Calculated properties

KIrTe2 (space group P-3m1); optB88-vdW; formation enthalpy: -0.48 eV per atom
TiAu$_{2}$ (space group I4/mmm, #139); PBEsol; electronic density of states near the Fermi level (within about 0.2 eV): 0.616 states/eV per atom; average v$_{F}$: 2.037 10⁵ m/s; near-E$_{F}$ spin polarization: 30.52 %; maximum site-projected spin moment: 0.240 Bohr magnetons
Cs$_{2}$KH$_{6}$N$_{3}$ (space group Cm, #8); r2SCAN (remark: doubtful: the cell and its end members may not have kept one structure); E$_{mix}$ (ref. CsH$_{2}$N and KH$_{2}$N, both Cm): 3.852 meV per atom
K$_{2}$Li$_{4}$AsSb (space group Pmm2, #25); r2SCAN+SOC; electron effective mass: 0.27 m_e
Ti3Co6Ni2Pt (space group C2/m); PBEsol; formation enthalpy: -0.41 eV per atom
Ti$_{2}$VSi$_{2}$Ge (space group Cmmm, #65); HSE06; mean atomic volume: 14.2 Å^3/atom
Cu2Sb-type MnGeAl (space group P4/nmm, #129); PBEsol; mean atomic volume: 14.3 Å^3/atom; vs experiment: volume 15.15 Å³/atom (diffraction)
HfTiSi (space group P4/nmm, #129); LDA; mean atomic volume: 16.3 Å^3/atom
CaAg$_{2}$In (space group Fm$\bar{3}$m, #225), P = 6 GPa; LDA; softest optical mode frequency at q = 0 (negative if unstable): 90.70 cm-1
HfO2 (space group P42/nmc); PBEsol; mean atomic volume: 10.8 Å^3/atom; vs experiment: HfO2 (P21/c): volume 11.53 Å³/atom (diffraction)
BaYAgS$_{2}$Te (space group Cmcm, #63); r2SCAN+D3(BJ)-ATM; electron effective mass: 0.82 m_e
In$_{3}$P$_{2}$As (space group P6$_{3}$mc, #186); LDA (remark: doubtful: the gap is so narrow that the bands may be inverted); electron effective mass: 0.03 m_e
Mg$_{2}$HgZnTe$_{4}$ (space group Pmm2, #25), biaxial ε$_{∥}$ = +1.6%, (100) plane; PBEsol; softest optical mode frequency at q = 0 (negative if unstable): 26.85 cm-1
CdZn$_{3}$Se$_{3}$Te (space group P3m1, #156), +1.5% [11$\bar{2}$0] uniaxial strain; Stillinger-Weber (force field); mean atomic volume: 25.4 Å^3/atom
Al2AsSb (space group P-4m2); r2SCAN; mean atomic volume: 26.1 Å^3/atom
Nb5Ag (space group P4/mmm), on the lattice of Nb5Cu; r2SCAN; theoretical energy gap: 0.00 eV